Calculated properties

SNF (P-42_1c), P = 1 GPa | r2SCAN+D3(BJ) | volume 13.6 Å³ per atom
spinel CdIn2O4 (Fd-3m), (110) plane strained biaxially by +2%, remaining dimensions unchanged | r2SCAN | lowest optical phonon at the zone centre (negative if imaginary) 86.78 cm⁻¹ | mean electronic relative permittivity 4.508 | long-wavelength refractive index (mean over directions) 2.123
NiCN2 (P-6m2), P = 16 GPa | BEEF-vdW | volume 9.0 Å³ per atom [experiment: NiCN2 (P63/mmc) at ambient pressure: volume 9.98 Å³/atom (293 K, diffraction)]
BaMg2O3 (Immm) | r2SCAN | volume 13.2 Å³ per atom